Co9NbTa2 (space group P4/mmm, #123), at 15 GPa
functional: GGA-PBE
lattice parameter a: 3.567 angstrom
unit-cell edge length c: 10.70 angstrom
density: 12.02 g/cm^3
average nearest-neighbor distance: 2.520 angstrom
minimum first-shell distance around Nb: 2.518 angstrom
maximum first-shell Nb–neighbour separation r_max: 2.522 angstrom

ordered WS1.5Se0.5 (space group P3m1, #156)
functional: r2SCAN+D3(BJ)
lattice parameter a: 3.200 angstrom
unit-cell edge length c: 12.56 angstrom
density: 8.091 g/cm^3
average nearest-neighbor distance: 2.427 angstrom

ZrC (zirconium carbide) (space group P6_3mc, #186), -3% biaxial strain in the (0001) plane
functional: GGA-PBEsol
lattice parameter a: 3.541 angstrom
unit-cell edge length c: 46.23 angstrom
density: 5.465 g/cm^3
average nearest-neighbor distance: 2.162 angstrom
minimum first-shell distance around C: 2.148 angstrom
maximum first-shell C–neighbour separation r_max: 2.202 angstrom
experimental value: unstrained ZrC (B1 (NaCl), Fm-3m): density 6.59 g/cm³

Co6Mn11Er2C3 (space group R-3m, #166)
functional: GGA-PBE
lattice parameter a: 8.523 angstrom
unit-cell edge length c: 12.35 angstrom

HfSiO4 (hafnium silicate) (space group F-43m, #216)
functional: GGA-PBEsol
lattice parameter a: 8.200 angstrom
density: 3.259 g/cm^3
average nearest-neighbor distance: 1.677 angstrom
experimental value: HfSiO4 (tetragonal, I41/amd): density 7 g/cm³ (298 K)

GeO2 (space group C2221), +1% biaxial strain in the (001) plane
functional: GGA-PBEsol
lattice parameter a: 5.084 angstrom
length of lattice vector b: 9.116 angstrom
unit-cell edge length c: 8.599 angstrom
density: 3.487 g/cm^3
average nearest-neighbor distance: 1.739 angstrom
minimum first-shell distance around O: 1.726 angstrom
experimental value: unstrained GeO2 (phase not stated): density 4.228 g/cm³ (298 K)

Ga4PAs3 (space group Pc), +3% biaxial strain in the (010) plane
functional: GGA-PBEsol
lattice parameter a: 7.067 angstrom
length of lattice vector b: 7.814 angstrom
unit-cell edge length c: 7.066 angstrom
density: 4.826 g/cm^3
average nearest-neighbor distance: 2.430 angstrom
minimum first-shell distance around As: 2.452 angstrom

La2Pd2ZnSn (space group Pc), -2.4% biaxial strain in the (100) plane
functional: GGA-PBEsol
lattice parameter a: 6.156 angstrom
length of lattice vector b: 5.725 angstrom
unit-cell edge length c: 8.398 angstrom
density: 8.281 g/cm^3
average nearest-neighbor distance: 2.675 angstrom
minimum first-shell distance around La: 2.891 angstrom

LaYO3 (lanthanum yttrium oxide) (space group P3m1, #156), -1.2% biaxial strain in the (0001) plane
functional: GGA-PBE
lattice parameter a: 3.766 angstrom
unit-cell edge length c: 6.128 angstrom
density: 6.083 g/cm^3
average nearest-neighbor distance: 2.326 angstrom
minimum first-shell distance around Y: 2.222 angstrom
maximum first-shell Y–neighbour separation r_max: 2.255 angstrom

ordered Ga0.5Al0.5BN2 (space group P-6m2, #187), at 1 GPa
functional: PBE+D3(BJ)
lattice parameter a: 2.905 angstrom
unit-cell edge length c: 12.04 angstrom
density: 3.289 g/cm^3
average nearest-neighbor distance: 1.677 angstrom
minimum first-shell distance around Al: 1.677 angstrom
maximum first-shell Al–neighbour separation r_max: 1.677 angstrom

TiZnH6 (space group R-3m, #166), at 20 GPa
functional: GGA-PBEsol
lattice parameter a: 3.047 angstrom
unit-cell edge length c: 15.20 angstrom
density: 4.864 g/cm^3
average nearest-neighbor distance: 1.706 angstrom
⟨dNN⟩ (Ti site, 14-fold coordination): 1.922 angstrom

ordered VW0.5Mo0.5Te4 (space group Pmm2, #25), -1.5% biaxial strain in the (010) plane
functional: rev-vdW-DF2
lattice parameter a: 3.508 angstrom
length of lattice vector b: 13.74 angstrom
unit-cell edge length c: 6.083 angstrom
density: 7.944 g/cm^3
average nearest-neighbor distance: 2.683 angstrom
minimum first-shell distance around Te: 2.667 angstrom

Sr2H2ClBr (space group P4mm)
functional: GGA-PBEsol
lattice parameter a: 4.112 angstrom
unit-cell edge length c: 7.076 angstrom
density: 4.061 g/cm^3
average nearest-neighbor distance: 2.678 angstrom
minimum first-shell distance around H: 2.459 angstrom
maximum first-shell H–neighbour separation r_max: 2.484 angstrom

Cd2Sb2Te5 (space group P-3m1, #164), +2.25% uniaxial strain along [11-20]
functional: PBE+D3(BJ)
lattice parameter a: 4.286 angstrom
unit-cell edge length c: 16.46 angstrom
density: 6.914 g/cm^3
average nearest-neighbor distance: 2.989 angstrom
minimum first-shell distance around Cd: 2.982 angstrom
maximum first-shell Cd–neighbour separation r_max: 3.029 angstrom

Sn2LaKO6 (space group P4/mmm, #123), +3% uniaxial strain along [001]
functional: GGA-PBEsol
lattice parameter a: 4.018 angstrom
unit-cell edge length c: 8.421 angstrom
density: 6.245 g/cm^3
average nearest-neighbor distance: 2.198 angstrom
minimum first-shell distance around La: 2.703 angstrom
maximum first-shell La–neighbour separation r_max: 2.841 angstrom

Mo3C2P (space group R32, #155), -1% biaxial strain in the (0001) plane
functional: GGA-PBE
lattice parameter a: 5.226 angstrom
unit-cell edge length c: 8.897 angstrom
density: 8.116 g/cm^3
average nearest-neighbor distance: 2.244 angstrom
minimum first-shell distance around P: 2.325 angstrom
maximum first-shell P–neighbour separation r_max: 2.325 angstrom

CoScBa3O6 (space group R-3c, #167)
functional: PBE+U
lattice parameter a: 10.22 angstrom
unit-cell edge length c: 11.04 angstrom

wurtzite CdS (space group P63mc), -1.6% biaxial strain in the (0001) plane
functional: GGA-PBE
lattice parameter a: 4.133 angstrom
unit-cell edge length c: 6.931 angstrom
density: 4.679 g/cm^3
average nearest-neighbor distance: 2.551 angstrom
minimum first-shell distance around S: 2.551 angstrom
maximum first-shell S–neighbour separation r_max: 2.564 angstrom
experimental value: unstrained CdS (greenockite, hexagonal, P63mc): density 4.82 g/cm³; unstrained CdS (hexagonal, P63mc): a = 4.14, c = 6.71 Å

CeCdCuO4 (space group I4mm)
functional: r2SCAN meta-GGA
lattice parameter a: 3.875 angstrom
unit-cell edge length c: 11.69 angstrom
density: 7.193 g/cm^3
average nearest-neighbor distance: 2.119 angstrom

SiWO5 (space group I4mm, #107)
functional: GGA-PBEsol
lattice parameter a: 4.924 angstrom
unit-cell edge length c: 8.560 angstrom
density: 4.671 g/cm^3
average nearest-neighbor distance: 1.723 angstrom
maximum first-shell Si–neighbour separation r_max: 1.717 angstrom

VZr3Hf2N6 (space group C2, #5), -3% uniaxial strain along [010]
functional: r2SCAN meta-GGA
lattice parameter a: 5.556 angstrom
length of lattice vector b: 9.306 angstrom
unit-cell edge length c: 5.529 angstrom
density: 9.391 g/cm^3
average nearest-neighbor distance: 2.218 angstrom
minimum first-shell distance around Hf: 2.197 angstrom

ordered Mg0.4Zn0.6O (space group Cm, #8)
functional: GGA-PBEsol
lattice parameter a: 10.71 angstrom
length of lattice vector b: 3.240 angstrom
unit-cell edge length c: 7.880 angstrom
density: 4.550 g/cm^3
average nearest-neighbor distance: 1.970 angstrom
β angle of the conventional unit cell: 119.9 °

CrO3 (chromium trioxide) (space group Ama2, #40), -1.2% biaxial strain in the (001) plane
functional: PBE+D3(BJ)
lattice parameter a: 5.680 angstrom
length of lattice vector b: 8.377 angstrom
unit-cell edge length c: 4.824 angstrom
density: 2.893 g/cm^3
average nearest-neighbor distance: 1.625 angstrom
minimum first-shell distance around O: 1.581 angstrom
experimental value: CrO3 (Ama2): a = 5.743, b = 8.557, c = 4.789 Å (diffraction, on the paper's own axes); unstrained CrO3 (orthorhombic, Ama2): density 2.82 g/cm³ (X-ray)

ordered GaP0.4As0.4Sb0.2 (space group I-4m2, #119), +1.2% biaxial strain in the (001) plane
functional: GGA-PBEsol
lattice parameter a: 4.056 angstrom
unit-cell edge length c: 27.92 angstrom
density: 4.933 g/cm^3
average nearest-neighbor distance: 2.445 angstrom
minimum first-shell distance around As: 2.461 angstrom
maximum first-shell As–neighbour separation r_max: 2.462 angstrom